Calculated properties

* Ac4Se3SCl4 (P-43m): EV93 mean electronic relative permittivity 4.529, long-wavelength refractive index (mean over directions) 2.128, birefringence (extraordinary less ordinary index) 0.000
* SrO3 (Aea2), at 15 GPa: DFT-LDA mean electronic relative permittivity 3.366, long-wavelength refractive index (mean over directions) 1.835
* Ga2IBr (C2/m): r2SCAN+D3(BJ) (remark: doubtful) mean electronic relative permittivity 7.107, long-wavelength refractive index (mean over directions) 2.666
* SrPbHf2S6 (Imm2): r2SCAN meta-GGA mean electronic relative permittivity 8.525, long-wavelength refractive index (mean over directions) 2.920
* Sc4Ga3N7 (R-3m): DFT (PBEsol) (remark: doubtful) mean electronic relative permittivity 10.83, long-wavelength refractive index (mean over directions) 3.291
* MgSbS2I (C2/m): AK13 mean electronic relative permittivity 5.885, long-wavelength refractive index (mean over directions) 2.426
* LuF3 (Pm-3m), starting from the Pm-3m structure: r2SCAN+D3(BJ)-ATM mean electronic relative permittivity 1.945, long-wavelength refractive index (mean over directions) 1.395, birefringence (extraordinary less ordinary index) 0.000; vs experimental value: LuF3 (Pnma): electronic permittivity 2.529 (along a, 295 K, polarized infrared reflectance), refractive index 1.525 (at 589 nm)
* ScTaO4 (C2/c): r2SCAN meta-GGA mean electronic relative permittivity 4.878, long-wavelength refractive index (mean over directions) 2.209